First-principles data

Ba2N2S (C2/c) by r2SCAN+rVV10 -> B/G ratio 1.79, longitudinal wave velocity 4.27 km/s, transverse sound velocity 2.41 km/s, average speed of sound 2.68 km/s, Debye temperature 276 K, minimum lattice thermal conductivity 0.60 W/(m·K)
BaPd2As2 (I4/mmm) by DFT-r2SCAN (remark: metallic, and in good metals electrons carry most of the heat) -> B/G ratio 2.31, longitudinal wave velocity 4.07 km/s, transverse sound velocity 2.13 km/s, average speed of sound 2.39 km/s, Debye temperature 256 K, minimum lattice thermal conductivity 0.61 W/(m·K); vs experimental value: BaPd2As2 (ThCr2Si2-type tetragonal, I4/mmm): Debye temperature = 137 K (single crystal, calorimetric, specific heat)
Ru4O3F9 (P1) by DFT-r2SCAN -> B/G ratio 1.31, longitudinal wave velocity 4.63 km/s, transverse sound velocity 2.84 km/s, average speed of sound 3.14 km/s, Debye temperature 407 K, minimum lattice thermal conductivity 1.1 W/(m·K)
HfZr3Al8 (P3m1) by DFT-r2SCAN (remark: metallic, and in good metals electrons carry most of the heat) -> B/G ratio 1.23, longitudinal wave velocity 6.96 km/s, transverse sound velocity 4.35 km/s, average speed of sound 4.79 km/s, Debye temperature 550 K, minimum lattice thermal conductivity 1.3 W/(m·K)
MgWFe4 (F-43m) by DFT-r2SCAN (remark: metallic, and in good metals electrons carry most of the heat) -> B/G ratio 1.58, longitudinal wave velocity 5.56 km/s, transverse sound velocity 3.26 km/s, average speed of sound 3.61 km/s, Debye temperature 456 K, minimum lattice thermal conductivity 1.2 W/(m·K)
In2SnSiP4 (Fmm2) by DFT-r2SCAN (remark: metallic, and in good metals electrons carry most of the heat) -> B/G ratio 1.78, longitudinal wave velocity 4.86 km/s, transverse sound velocity 2.75 km/s, average speed of sound 3.06 km/s, Debye temperature 318 K, minimum lattice thermal conductivity 0.70 W/(m·K)
Sc4GeAsTe2 (P2/m) by DFT-r2SCAN (remark: metallic, and in good metals electrons carry most of the heat) -> B/G ratio 1.52, longitudinal wave velocity 5.22 km/s, transverse sound velocity 3.09 km/s, average speed of sound 3.42 km/s, Debye temperature 358 K, minimum lattice thermal conductivity 0.78 W/(m·K)
Ba2Zn2As2O (P63/mmc) by DFT-r2SCAN -> B/G ratio 1.61, longitudinal wave velocity 4.31 km/s, transverse sound velocity 2.51 km/s, average speed of sound 2.78 km/s, Debye temperature 290 K, minimum lattice thermal conductivity 0.64 W/(m·K)
Ta4RhIr3 (Pmmm) by DFT-r2SCAN (remark: metallic, and in good metals electrons carry most of the heat) -> B/G ratio 2.66, longitudinal wave velocity 4.81 km/s, transverse sound velocity 2.41 km/s, average speed of sound 2.70 km/s, Debye temperature 321 K, minimum lattice thermal conductivity 0.85 W/(m·K)
Mg2TiAu3 (P4/mmm) by DFT-r2SCAN (remark: metallic, and in good metals electrons carry most of the heat) -> B/G ratio 2.66, longitudinal wave velocity 3.82 km/s, transverse sound velocity 1.91 km/s, average speed of sound 2.14 km/s, Debye temperature 247 K, minimum lattice thermal conductivity 0.63 W/(m·K)
C9H9F3N2O3S (P21) by r2SCAN+rVV10 -> B/G ratio 2.93, longitudinal wave velocity 3.62 km/s, transverse sound velocity 1.75 km/s, average speed of sound 1.97 km/s, Debye temperature 275 K, minimum lattice thermal conductivity 0.87 W/(m·K)
SrGa4Al3 (P4/mmm) by DFT-r2SCAN (remark: metallic, and in good metals electrons carry most of the heat) -> B/G ratio 2.18, longitudinal wave velocity 4.67 km/s, transverse sound velocity 2.49 km/s, average speed of sound 2.78 km/s, Debye temperature 301 K, minimum lattice thermal conductivity 0.71 W/(m·K)